First-principles data

Within r2SCAN meta-GGA, NaHg [R-3m] is found to have an atomic volume of 26.4 Å³ per atom. Measurements on NaHg (Cmcm) find a volume of 25.26 Å³/atom (diffraction). SrSnO3 [R-3] was studied in DFT (PBEsol), where its atomic volume equals 14.7 Å³ per atom. In the lab, SrSnO3 (Pnma) shows a volume of 13.13 Å³/atom (diffraction). Within r2SCAN meta-GGA, CaLa2RhO6 [R-3] (remark: doubtful: the average over energy may be far from the value at the Fermi level itself, and can even change the other way) is found to have an electronic density of states near the Fermi level (within about 0.2 eV) of 0.493 states/eV per atom. Within rVV10, C22H12N2O2S [P-1] (at a pressure of 0.5 GPa) (remark: doubtful) is found to have an electron effective mass of 4.75 m_e.